DFT results

CaAl2Se4 (Cccm)
functional: HSE06 hybrid DFT
electronic part of the relative permittivity (εel): 5.35
refractive index (RI): 2.31
linear birefringence: 0.165
below-gap reflectance: 0.157
electronic polarizability: 24.6 Å³ per formula unit

AuAsOS (P21)
functional: HSE06 hybrid DFT
electronic part of the relative permittivity (εel): 4.84
refractive index (RI): 2.20
linear birefringence: 0.223
below-gap reflectance: 0.141
electronic polarizability: 12.3 Å³ per formula unit

AgAsO3 (R-3, no. 148)
functional: HSE06 hybrid DFT
electronic part of the relative permittivity (εel): 4.01
refractive index (RI): 2.00
linear birefringence: 0.007
below-gap reflectance: 0.111
electronic polarizability: 7.12 Å³ per formula unit

tin(II) sulfide (SnS) (P-1, no. 2)
functional: r2SCAN and r2SCAN+rVV10
electronic part of the relative permittivity (εel): 12.6
lattice contribution to the permittivity ε_latt: 40.8
refractive index (RI): 3.55
linear birefringence: 0.412
below-gap reflectance: 0.314
electronic polarizability: 9.39 Å³ per formula unit
expt.: SnS (Pnma): electronic permittivity 19 (single crystal, along b, 300 K, oscillator fit to polarised far-infrared reflectivity); SnS (orthorhombic): refractive index 3.6 (single crystal, infrared, extrapolated to zero wavelength, excluding lattice and free-carrier parts, infrared reflection)

praseodymium oxyiodide (PrOI) (P4/nmm, no. 129)
functional: r2SCAN and r2SCAN+rVV10
electronic part of the relative permittivity (εel): 4.50
lattice contribution to the permittivity ε_latt: 6.09
refractive index (RI): 2.12
linear birefringence: 0.150
below-gap reflectance: 0.129
electronic polarizability: 9.98 Å³ per formula unit

Ba3SrTe4 (Cmmm, no. 65)
functional: r2SCAN and r2SCAN+rVV10
electronic part of the relative permittivity (εel): 5.39
lattice contribution to the permittivity ε_latt: 5.66
refractive index (RI): 2.32
linear birefringence: 0.002
below-gap reflectance: 0.158
electronic polarizability: 47.2 Å³ per formula unit

TiWO4 (Cmmm, no. 65)
functional: r2SCAN+U and PBEsol+U
remark: has imaginary modes
electronic part of the relative permittivity (εel): 7.44
refractive index (RI): 2.73
linear birefringence: 0.331
below-gap reflectance: 0.215
electronic polarizability: 10.8 Å³ per formula unit
maximum polar-mode LO frequency ωLO: 786 cm-1

Sr3HfV2O9 (C2, no. 5)
functional: HSE06 hybrid DFT
electronic part of the relative permittivity (εel): 4.90
refractive index (RI): 2.21
linear birefringence: 0.043
below-gap reflectance: 0.143
electronic polarizability: 24.9 Å³ per formula unit

SrSi(PO4)2 (C2/m, no. 12)
functional: HSE06 hybrid DFT
electronic part of the relative permittivity (εel): 2.65
refractive index (RI): 1.63
linear birefringence: 0.017
below-gap reflectance: 0.057
electronic polarizability: 11.9 Å³ per formula unit

SnGe2O4 (P42/mbc, no. 135)
functional: r2SCAN meta-GGA
electronic part of the relative permittivity (εel): 4.54
lattice contribution to the permittivity ε_latt: 8.38
refractive index (RI): 2.13
linear birefringence: 0.068
below-gap reflectance: 0.130
electronic polarizability: 13.6 Å³ per formula unit

lithium titanium pyrophosphate (LiTiP2O7) (P21, no. 4)
functional: r2SCAN+U and HSE06
electronic part of the relative permittivity (εel): 2.69
lattice contribution to the permittivity ε_latt: 4.10
refractive index (RI): 1.64
linear birefringence: 0.046
below-gap reflectance: 0.059
electronic polarizability: 11.5 Å³ per formula unit

In2Te2S (Imm2, no. 44)
functional: r2SCAN and r2SCAN+rVV10
electronic part of the relative permittivity (εel): 7.79
lattice contribution to the permittivity ε_latt: 4.68
refractive index (RI): 2.79
linear birefringence: 0.215
below-gap reflectance: 0.223
electronic polarizability: 27.1 Å³ per formula unit

Zn2SnSe4 (I-4)
functional: HSE06 hybrid DFT
electronic part of the relative permittivity (εel): 6.81
refractive index (RI): 2.61
linear birefringence: 0.006
below-gap reflectance: 0.199
electronic polarizability: 27.6 Å³ per formula unit

Ba2MgSbAs (Cmc21, no. 36)
functional: r2SCAN and r2SCAN+rVV10
electronic part of the relative permittivity (εel): 8.43
lattice contribution to the permittivity ε_latt: 7.90
refractive index (RI): 2.90
linear birefringence: 0.090
below-gap reflectance: 0.238
electronic polarizability: 29.6 Å³ per formula unit

Ba3B6O11(OH)2 (Pc, no. 7)
functional: r2SCAN meta-GGA
electronic part of the relative permittivity (εel): 2.83
lattice contribution to the permittivity ε_latt: 6.14
refractive index (RI): 1.68
linear birefringence: 0.013
below-gap reflectance: 0.065
electronic polarizability: 25.1 Å³ per formula unit

CsTaI6 (C2/c, no. 15)
functional: r2SCAN and r2SCAN+rVV10
electronic part of the relative permittivity (εel): 6.12
lattice contribution to the permittivity ε_latt: 6.04
refractive index (RI): 2.47
linear birefringence: 0.175
below-gap reflectance: 0.180
electronic polarizability: 48.7 Å³ per formula unit

Ca2MnSbO6 (P21/m)
functional: HSE06 hybrid DFT
electronic part of the relative permittivity (εel): 4.22
refractive index (RI): 2.05
linear birefringence: 0.176
below-gap reflectance: 0.119
electronic polarizability: 14.6 Å³ per formula unit

LiGaCl3 (Pnma, no. 62)
functional: r2SCAN meta-GGA
electronic part of the relative permittivity (εel): 3.12
lattice contribution to the permittivity ε_latt: 5.91
refractive index (RI): 1.77
linear birefringence: 0.005
below-gap reflectance: 0.077
electronic polarizability: 11.2 Å³ per formula unit

Li2TeO4 (P4122)
functional: HSE06 hybrid DFT
electronic part of the relative permittivity (εel): 3.06
refractive index (RI): 1.75
linear birefringence: 0.030
below-gap reflectance: 0.074
electronic polarizability: 7.36 Å³ per formula unit

defect chalcopyrite cadmium thiogallate
functional: HSE06 hybrid DFT
electronic part of the relative permittivity (εel): 5.13
refractive index (RI): 2.27
linear birefringence: 0.008
below-gap reflectance: 0.150
electronic polarizability: 22.1 Å³ per formula unit
expt.: electronic permittivity 6.2 (along c, 300 K), refractive index 2.3 (in the basal plane)

Ni(SeO3)2 (P21/c)
functional: HSE06 hybrid DFT
electronic part of the relative permittivity (εel): 5.39
refractive index (RI): 2.32
linear birefringence: 0.289
below-gap reflectance: 0.158
electronic polarizability: 16.6 Å³ per formula unit

K2Sn2S5 (C2/c, no. 15)
functional: r2SCAN and r2SCAN+rVV10
electronic part of the relative permittivity (εel): 5.12
lattice contribution to the permittivity ε_latt: 5.16
refractive index (RI): 2.26
linear birefringence: 0.240
below-gap reflectance: 0.150
electronic polarizability: 32.4 Å³ per formula unit

phosphenic fluoride (PO2F) (P212121, no. 19)
functional: r2SCAN and r2SCAN+rVV10
electronic part of the relative permittivity (εel): 2.32
lattice contribution to the permittivity ε_latt: 2.13
refractive index (RI): 1.52
linear birefringence: 0.076
below-gap reflectance: 0.043
electronic polarizability: 3.53 Å³ per formula unit

MnGa4O8 (C2/m, no. 12)
functional: HSE06 hybrid DFT
electronic part of the relative permittivity (εel): 4.17
refractive index (RI): 2.04
linear birefringence: 0.237
below-gap reflectance: 0.117
electronic polarizability: 17.3 Å³ per formula unit